Computed values

layered hexagonal aluminum nitride [No. 194] (-0.75% isotropic strain within the (10-10) plane) was studied in DFT (PBE), where its calculated lowest direct bandgap equals 3.333 eV. In the lab, AlN (F-43m) shows a smallest direct gap of 5.93 eV (film, spectroscopic ellipsometry).
Within SevenNet-0 (machine-learned potential), YIn7N8 [Cmmm] is found to have a lowest zone-centre optic mode frequency (negative when imaginary) of 96.00 cm-1.
Within DFT (PBE), silver(I) bromide (AgBr) [No. 225] (same cell size and shape as AgCl) is found to have a calculated band gap of 0.99 eV. Experiment gives unstrained AgBr (phase not stated) a band gap of 2.7 eV (single crystal, 4.2 K, indirect).
ordered In0.5Ga0.5P0.5Sb0.5 [No. 156] was studied in DFT (PBE), where its volume per atom equals 28.3 Å3/atom.
Within GFN1-xTB (tight binding), Al5InAs3P3 [No. 1] (+2.4% uniaxial deformation along [100]) is found to have a volume per atom of 22.4 Å3/atom.
ordered Sn0.625Si0.375 [No. 8] ([010], [001] shear strain component = +1.5%) was studied in optB88-vdW, where its E_strain equals 0.618 meV/atom and its tangential stress equals 0.444 GPa.
YScN2 [No. 156] was studied in PET-MAD-S 1.6 (machine-learned potential), where its volume per atom equals 13.0 Å3/atom.
Within Stillinger-Weber (force field), ordered Cd0.5Hg0.5S0.5Te0.5 [No. 160] (+3% isotropic strain within the (0001) plane) is found to have a lowest zone-centre optic mode frequency (negative when imaginary) of 54.99 cm-1.
Within DFT (PBE), Ag2LiCl2Br [No. 156] (+3% isotropic strain within the (0001) plane) (remark: doubtful) is found to have a direction-averaged hole mass m_h (harmonic mean) of 0.913 m₀.
Within DFT (r2SCAN), a freestanding sheet of ordered W0.25Mo0.75O3 (ε_biax = +2% in plane) is found to have an avg. NN distance r_NN of 1.771 Å, an out-of-plane distance between the outermost atoms of 6.206 Å, a shortest Mo–neighbor distance in the first coordination shell of 1.667 Å and a maximum distance from Mo to its first-shell neighbors of 2.193 Å.
Within revPBE, delta-HAlO2 [No. 58] (remark: doubtful: it includes the strain energy of another functional's geometry) is found to have an energy difference ΔE with respect to the Pnma phase of 48.19 meV/atom.
Within HSE06@PBE, KLaAl2As2 [No. 6] (remark: doubtful: the step to a band edge, which was taken from another method's bands, may not hold here) is found to have a calculated band gap of 0.43 eV.
TlIn2P3 [P3m1] was studied in DFT (r2SCAN), where its electron effective mass equals 0.03 m₀.
ordered InGa0.5Al0.5O3 [No. 187] was studied in DFT (PBE), where its elastic constant C33 equals 274.4 GPa, its elastic constant C44 equals 97.09 GPa, its Poisson's ratio (Voigt–Reuss–Hill average) equals 0.303, its polycrystalline P-wave velocity equals 6.833 km/s, its aggregate shear-wave velocity V_S equals 3.634 km/s and its elastic Debye temperature θ_D equals 533.6 K.
Within hybrid DFT (HSE06), ordered Ge0.125Si0.875 [No. 160] (+1.6% isotropic strain within the (0001) plane) is found to have a calculated band gap of 1.03 eV.
Within PET-OMAD-S (machine-learned potential), tungsten triselenide (WSe3) [No. 14] (remark: without LO-TO splitting) is found to have a top zone-centre optical mode of 285 cm-1.
Within GLLB-SC, BaAl2TiO6 [R32] (at 4 GPa) is found to have a calculated lowest direct bandgap of 3.094 eV.
Zn3SeTe2 [No. 119] (+2.4% uniaxial deformation along [001]) was studied in DFT (PBEsol), where its unit-cell edge length a equals 4.164 Å, its unit-cell parameter c equals 18.11 Å, its ρ equals 5.609 g/cm^3, its avg. NN distance r_NN equals 2.552 Å, its shortest Zn–neighbor distance in the first coordination shell equals 2.490 Å and its maximum distance from Zn to its first-shell neighbors equals 2.615 Å.
Within vdW-DF-C09, Fe3Co4PtNi4 [No. 25] (remark: doubtful: it includes the strain energy of another functional's geometry) is found to have a formation energy per atom of -0.07 eV atom⁻¹.
SbPbS2 [No. 194] was studied in RPBE, where its N(E) within ~0.2 eV of E_F equals 0.313 states/eV per atom.
KScHf2O6 [Amm2] was studied in DFT (r2SCAN), where its calculated lowest direct bandgap equals 4.130 eV.
Within revTPSS, Ru3Ir [No. 25] (+1.5% isotropic strain within the (001) plane) (remark: doubtful) is found to have a Fermi velocity averaged over the Fermi surface of 5.157 10⁵ m/s.
Within DFT (PBEsol), indium monoselenide (InSe) [No. 140] (same cell size and shape as InTe) is found to have a lowest zone-centre optic mode frequency (negative when imaginary) of -36.10 cm-1.
Ag2PtF6 [No. 164] was studied in DFT (r2SCAN) (remark: doubtful: the cell is unstable against strain in DFT), where its elastic constant C11 equals 95.83 GPa, its elastic constant C12 equals 55.00 GPa, its elastic constant C13 equals 48.00 GPa, its elastic constant C33 equals 69.45 GPa and its elastic constant C44 equals -0.32 GPa.
Ca2FeO2Cl2 [No. 139] was studied in DFT (PBEsol), where its ρ equals 3.617 g/cm^3, its avg. NN distance r_NN equals 2.294 Å, its unit-cell edge length a equals 3.880 Å, its unit-cell parameter c equals 14.57 Å and its mean distance between the iron site and the 4 closest atoms equals 1.940 Å.
KBiNb2O6 [No. 121] was studied in SevenNet-0 (machine-learned potential), where its volume per atom equals 13.4 Å3/atom.
CaGaGeH [No. 156] (-1% isotropic strain within the (0001) plane) was studied in HSE06@PBE, where its calculated band gap equals 1.05 eV.
ordered Ge0.5Si0.5O2 [No. 44] was studied in rigid-ion Morse (force field), where its volume per atom equals 19.6 Å3/atom.
Y2GeSiO7 [Pm] (+2% biaxial strain in the (001) plane) was studied in MACE-MPA-0 (machine-learned potential), where its E_strain equals 6.502 meV/atom and its mean in-plane stress σ_∥ (positive = tensile) equals 3.653 GPa.
Within PET-OMat-S (machine-learned potential), Na2TlIn [No. 216] is found to have a formation energy per atom of -0.13 eV atom⁻¹.
Within PET-OMat-S (machine-learned potential), BiSe [Fm-3m] (at 1 GPa) is found to have a volume per atom of 28.7 Å3/atom. Experiment gives BiSe (Fm-3m) at ambient pressure a volume of 26.87 Å³/atom (diffraction).
Within SevenNet-0+D3(BJ) (machine-learned potential), GaAlO3 [No. 148] is found to have a volume per atom of 9.3 Å3/atom.